DFT results

Crystal & Space group & Case & Functional & Remark & Result & experimental value \\
\hline
Pd2Ge & #194 & - & TPSS & doubtful: it includes the strain energy of another functional's geometry & ΔH_f -0.4 eV atom⁻¹ & - \\
InAl2As3 & #21 & - & MACE-MPA-0+D3(BJ) (machine-learned potential) & - & Debye temperature from elastic constants 291.2 K & - \\
MgCuZn4O6 & P3m1 & - & GGA-PBEsol & doubtful & near-Fermi-level density of states (DOS, window half-width ≈ 0.4 eV) 0.257 states/eV per atom & - \\
ScVMo2 & #10 & under biaxial strain of +3% in the (010) plane & DFT-LDA & - & near-Fermi-level density of states (DOS, window half-width ≈ 0.2 eV) 1.008 states/eV per atom; mean Fermi speed 3.738 10⁵ m/s & - \\
FePtPdNi & #47 & under biaxial strain of -1.2% in the (100) plane & GGA-PBEsol & - & net magnetic moment μ 1.1 μB per atom & - \\
PbSrSn2O6 & #123 & - & GGA-PBE & - & average volume per atom 14 Å³ per atom & - \\
Mo2SSe3 & - & two-dimensional structure, biaxial strain ε_∥ = -1.5% & GGA-PBE & - & hole conductivity effective mass (directional harmonic mean) 0.657 m₀ & - \\
paraelectric LiNbO3 & - & at a pressure of 4.5 GPa & PET-OMat-S (machine-learned potential) & - & average volume per atom 11 Å³ per atom & LiNbO3 (R-3c) at ambient pressure: volume 10.29 Å³/atom (diffraction) \\
AlPN2 & Pmma & - & rev-vdW-DF2 & - & average volume per atom 12 Å³ per atom & - \\
Rb4NiCr2O6 & C2/m & - & PBE+U & - & largest single-site spin moment (m_max) 2.870 Bohr magnetons & - \\
HfVB2 & #31 & +1.5% [001]/[010] shear strain & DFT-LDA & - & theoretical bandgap 0.0 eV & - \\
KLaSn2O6 & #123 & - & r2SCAN meta-GGA & - & shear modulus (VRH average) 95.12 GPa; Young's modulus (Voigt–Reuss–Hill average) 240.0 GPa; Voigt-Reuss-Hill Poisson ratio ν_VRH 0.262; polycrystalline P-wave velocity 6.812 km s⁻¹; transverse sound velocity v_t of the polycrystalline aggregate 3.871 km s⁻¹ & - \\
MgCdZn2Te4 & Cm & +1.5% biaxial strain in the (001) plane & GGA-PBE & - & theoretical E_g (direct) 1.029 eV & - \\
HgPbSTe & #160 & - & GGA-PBEsol & - & average volume per atom 31 Å³ per atom & - \\
Mg3Y2Bi4 & #215 & - & MACE-MPA-0 (machine-learned potential) & - & bulk elastic modulus 41 GPa & - \\
Zn2SnGeO6 & C2/m & - & r2SCAN meta-GGA & - & lattice constant a 11.54 angstrom; unit-cell parameter b 3.103 angstrom; unit-cell edge length c 6.587 angstrom; ρ 6.082 g cm⁻³; mean nearest-neighbour (NN) spacing 1.913 angstrom; conventional unit-cell parameter β 104.5 deg & - \\
Fe3Co2Mn & #123 & - & PET-OMat-S (machine-learned potential) & - & c44 120.1 GPa; Voigt-Reuss-Hill Poisson ratio ν_VRH 0.306; polycrystalline P-wave velocity 6.086 km s⁻¹; transverse sound velocity v_t of the polycrystalline aggregate 3.220 km s⁻¹; Debye temperature from elastic constants 476.8 K & - \\
NbMoS3Se & #156 & under biaxial strain of +2.4% in the (10-10) plane & GFN1-xTB (tight binding) & - & average volume per atom 18 Å³ per atom & - \\
Sb2Se2Te & #166 & under biaxial strain of +3% in the (0001) plane & PET-OMAD-S+D3(BJ) (machine-learned potential) & without LO-TO splitting & highest optical phonon frequency at Γ 175 cm-1 & - \\
In4YAs3N8 & #156 & - & revTPSS & - & near-Fermi-level density of states (DOS, window half-width ≈ 0.4 eV) 0.105 states/eV per atom & - \\
SnGe2O6 & #5 & - & GGA-PBEsol & - & ΔH_f -1.6 eV atom⁻¹ & - \\
TiRuO3 & #161 & - & DFT-LDA & doubtful: the gap is so narrow that the bands may be inverted & conduction-band effective mass 0.71 m₀ & - \\
Cr2PAs & #31 & uniaxial strain ∥ [010]: +3%, transverse dimensions constant & TPSS & - & near-Fermi-level density of states (DOS, window half-width ≈ 0.2 eV) 0.867 states/eV per atom; spin polarization near the Fermi level 36.46 %; largest single-site spin moment (m_max) 1.151 Bohr magnetons & - \\
Pb2CrMoO8 & #119 & in the Ca2CrMoO8 lattice & r2SCAN meta-GGA & doubtful & conduction-band effective mass 0.80 m₀ & - \\
BaCaW2O8 & #82 & - & GGA-PBEsol & - & theoretical bandgap 4.2 eV & - \\
TiCrSb2 & #164 & - & r2SCAN meta-GGA & doubtful: it includes the strain energy of another functional's geometry & ΔH_f -0.3 eV atom⁻¹ & - \\
SnSi4C2Ge3 & #8 & under biaxial strain of -1% in the (001) plane & GFN1-xTB (tight binding) & - & theoretical bandgap 0.0 eV & - \\
Zr6VTe2 & #189 & - & MACE-MPA-0 (machine-learned potential) & - & ΔH_f -0.5 eV atom⁻¹ & - \\
HfSSe & #156 & - & HSE06@PBE & - & theoretical E_g (direct) 2.541 eV & - \\
vacancy-ordered double perovskite Rb2ZrCl6 & - & - & r2SCAN meta-GGA & - & average volume per atom 30 Å³ per atom & volume 29.29 Å³/atom (diffraction) \\
InGa2SbAs2 & #156 & - & SevenNet-l3i5 (machine-learned potential) & - & ΔH_f -0.2 eV atom⁻¹ & - \\
FeCoB2 & #26 & uniaxial strain ε = +2.4% along [001] & GGA-PBE & - & lattice constant a 2.978 angstrom; unit-cell parameter b 3.928 angstrom; unit-cell edge length c 5.418 angstrom; ρ 7.148 g cm⁻³; mean nearest-neighbour (NN) spacing 1.953 angstrom; shortest Co–neighbor distance in the first coordination shell 2.096 angstrom & - \\